Within PBEsol, KNaZn2Sb2 (space group P-3m1) is found to have a Debye temperature ΘD from the average sound velocity of 229.9 K.
Within EAM (force field), Co3PtNi2 (space group P3m1) is found to have a bulk modulus B0 of 177 GPa.
Within HSE06, Sn3Pb5O12 (space group P1) ((001) biaxial strain, ε = -0.5%) is found to have a calculated minimum direct band gap of 1.840 eV.
BaCd2 (space group Fd-3m) (on the lattice of BaIn2) was studied in r2SCAN, where its density of states within about 0.2 eV of the Fermi energy equals 0.939 states/eV per atom, its unscreened plasma energy averaged over polarisation directions equals 4.200 eV and its bulk resistivity × MFP, directional mean equals 13.68 10⁻¹⁶ Ω m².
Within r2SCAN, Nb2OsNiSn2 (space group I-42d) is found to have a hole effective mass (harmonic mean over directions) of 0.393 m_0.
Within PET-OMat-S (machine-learned potential), Pd2AlGaTe8 (space group P-1) is found to have an E_form of -0.28 eV per atom.
Within WC, YPdP (space group P63/mmc) ((0001) biaxial strain, ε = +2%) (remark: doubtful: the average over energy may be far from the value at the Fermi level itself, and can even change the other way) is found to have a density of states within about 0.2 eV of the Fermi energy of 0.359 states/eV per atom.
Within optB86b-vdW, rocksalt tantalum carbide (space group Fm-3m) (+1.6% biaxial strain parallel to (110), zero out-of-plane strain) is found to have a density of states within about 0.2 eV of the Fermi energy of 0.328 states/eV per atom, a mean Fermi velocity ⟨vF⟩ of 9.155 10⁵ m/s, an unscreened plasma energy averaged over polarisation directions of 7.987 eV and a bulk resistivity × MFP, directional mean of 7.206 10⁻¹⁶ Ω m². In experiments on unstrained TaC (Fm-3m), the plasma energy is 7.9 eV (fit to optical phase data).